Simulation summary

Pu2F5 in C2/c
functional: r2SCAN+U
volume: 14.7 Å³ per atom

Fr2PSe5 in P-1
functional: r2SCAN+rVV10
volume: 35.8 Å³ per atom

In5Ag6La3 in Immm
functional: r²SCAN
volume: 23.8 Å³ per atom

K5Br4F in I4/mmm
functional: r2SCAN+rVV10
volume: 32.2 Å³ per atom

HfAsP in P4/nmm
functional: r²SCAN
volume: 17.4 Å³ per atom

In2Ag4La3 in C2/m
functional: r²SCAN
volume: 25.8 Å³ per atom

C10H12IN3O in P-1
functional: r2SCAN+rVV10
volume: 10.2 Å³ per atom

Au2Ag2Ge in C2/m
functional: r²SCAN
volume: 17.7 Å³ per atom

Al4Ir5Ta in P4/mmm
functional: r²SCAN
volume: 13.9 Å³ per atom

CsAuI4 in C2/c
functional: r2SCAN+rVV10
volume: 42.8 Å³ per atom

Ir2NiSc in P4/mmm
functional: r²SCAN
volume: 14.2 Å³ per atom

ordered W0.25Mo0.75SeS in P3m1
functional: r2SCAN+rVV10
volume: 19.3 Å³ per atom

RhRuBaGe2 in I-4m2
functional: r²SCAN
volume: 21.1 Å³ per atom

ZnY3 in Cmcm
functional: r²SCAN
volume: 28.6 Å³ per atom

Co12Li2P7 in P-6
functional: r²SCAN
volume: 11.0 Å³ per atom

KLiUBr6 in P-31c
functional: r2SCAN+U
volume: 35.5 Å³ per atom

ScNiAs2 in P4/nmm
functional: r²SCAN
volume: 16.4 Å³ per atom

FeCuTlSe2 in I-4m2
functional: r²SCAN
volume: 22.2 Å³ per atom

Li4SmEr3Se8 in R-3m
functional: r²SCAN
volume: 23.0 Å³ per atom

Zn6Au5Sc in Immm
functional: r²SCAN
volume: 16.1 Å³ per atom

ZnAuTa2 in Cmm2
functional: r²SCAN
volume: 16.8 Å³ per atom

CsRu(AsO4)2 in P-3
functional: r²SCAN
volume: 16.7 Å³ per atom

Fe2LaSr3O8 in Amm2
functional: r2SCAN+U
volume: 13.4 Å³ per atom

SmRu2Ge2 in I4/mmm
functional: r²SCAN
volume: 18.0 Å³ per atom
lab value: volume = 17.76 Å³/atom (diffraction)

La5AuGa2 in I4/mcm
functional: r²SCAN
volume: 29.9 Å³ per atom

NpF3 in P63/mmc
functional: r2SCAN+U
volume: 13.5 Å³ per atom

VAm2MgO6 in C2/m
functional: r2SCAN+U
volume: 11.6 Å³ per atom

Y3Sc2Sn3 in P63/mcm
functional: r²SCAN
volume: 26.3 Å³ per atom

OsSe2Br12 in C2/m
functional: r2SCAN+rVV10
volume: 30.5 Å³ per atom

C36H28Fe3N10S2 in P-1
functional: r2SCAN+rVV10
volume: 10.2 Å³ per atom

Y4Si2C in C2/m
functional: r²SCAN
volume: 21.9 Å³ per atom

Ni5LaAs2 in Immm
functional: r²SCAN
volume: 14.6 Å³ per atom